Simulation summary

Crystal, Space group, Case, Theory, Remark, Result, measured
zinc-blende InP, F-43m, "(110) surface, 8.4 Å film", PBE, -, EA 4.03 eV, "electron affinity = 4.38 eV (single crystal, (110) face, photoelectric threshold minus gap)"
Ru, Fm-3m, "(111) surface, 4.4 Å film", PBE, -, density of electronic states g(E) within roughly 0.2 eV on either side of the Fermi level 1.390 states/eV per atom, -
In2SeS, P6_3mc, -, HSE06@PBE, -, calculated lowest direct bandgap 1.219 eV, -
TiHfSr2O6, I4/m, "neutral V_Ti, vs. pure elements, 40 atoms/cell", MACE-MPA-0 (machine-learned potential), -, formation energy 15.35 eV, -
Pt3HfSe4Te4, P3m1, "2D form, 1 layer thick", rev-vdW-DF2, -, calculated electronic band gap 0.32 eV, -
TaWO4, P-42_1m, "N_O (next to 2 Ta and 1 W), site fraction 1/16", r²SCAN+rVV10, -, density of electronic states g(E) within roughly 0.4 eV on either side of the Fermi level 0.336 states/eV per atom, -
PbSnCa4O8, P2/m, -, PBE, -, "speed of sound (shear waves, polycrystal) 3.280 km/s; Debye temperature from elastic constants 453.2 K", -
Cd2SSe(100) slab, P4/nmm, slab thickness = 10.0 Å, PBEsol, -, density of electronic states g(E) within roughly 0.2 eV on either side of the Fermi level 0.090 states/eV per atom, -
L12 YPt3, Pm-3m, "neutral Pt-on-Y antisite, 32-atom cell, Pt-rich", PBE, doubtful: it includes the strain energy of another functional's geometry, formation energy 0.50 eV, -
Pt2GeSi(010) slab, P2_1/m, slab thickness = 3.7 Å, RPBE, -, E_vac − EF 4.75 eV, -
AlInSe3(11-20) slab, R3c, slab thickness = 10.0 Å, HSE06@PBE, -, ionization potential (IP) 6.34 eV, -
ilmenite-type MgGeO3, -, "neutral V_Mg, simulation box of 40 atoms", PW91, -, total spin moment ms of the cell 2 μ_B; maximum atom-resolved spin moment 0.179 μ_B, -
GaInCu2S4, I-4, "neutral In_Cu (site 2 of 2), vs. pure elements, 32 atoms/cell", PBE, -, formation energy 2.08 eV, -
Ga2InP3, P2_1, "neutral V_P (site 3 of 3), vs. pure elements, 24 atoms/cell", vdW-DF-cx, doubtful: it includes the strain energy of another functional's geometry, formation energy 2.94 eV, -
Co6WTa, P4/mmm, "Nb_W, site fraction 1/4", SevenNet-l3i5 (machine-learned potential), -, ΔE_sub -0.49 eV, -
epsilon-Cu3Sn, Pmmn, -, PBEsol, -, a-axis lattice constant 4.259 Å; lattice parameter b 5.450 Å; length of lattice vector c 4.775 Å; ρ 9.271 g cm⁻³; average nearest-neighbor distance 2.598 Å; separation of the closest pair of atoms 2.566 Å, "a = 4.32, b = 5.49, c = 4.74 Å (diffraction, on the paper's own axes), density = 8.9 g/cm³ (orthorhombic Cu3Ti type)"
CdInAlO4, R3m, "neutral O vacancy (site 1 of 4), 28-atom cell", PBE, -, mean outward displacement of first-shell atoms from the defect site -0.089 Å; max. displacement of host atoms 0.371 Å, -
Al2InAsSb2(010) slab, Cm, slab thickness = 6.6 Å, PBE+D4, -, calculated lowest direct bandgap 0.611 eV, -
NbYO4, P2/c, -, PBE0@PBE, -, calculated electronic band gap 6.11 eV, "NbYO4 (C2/c): band gap = 4.1 eV (powder, absorption edge and luminescence excitation)"
PbSi2N4, R3m, -, GFN1-xTB (tight binding), -, Voigt–Reuss–Hill shear modulus 113.5 GPa; E_Hill 274.8 GPa; C11 328.4 GPa; C12 86.46 GPa; C13 82.71 GPa; C33 268.8 GPa, -
IrRhO4(010) slab, Cmmm, slab thickness = 12.7 Å, PBEsol, -, surface energy γ 1.35 J/m^2, -
Ti2N2O, Cmc21, "neutral O vacancy, 30-atom cell, from the pure elements", SevenNet-l3i5 (machine-learned potential), -, formation energy 5.72 eV, -
SnSiO4, Pmn21, -, PBEsol, doubtful: it includes the strain energy of another functional's geometry, E_f -1.99 eV/atom, -
CuPt-ordered InGaSb2, R3m, "(11-20) surface, 6.8 Å film", r²SCAN, -, ionization potential (IP) 4.82 eV, -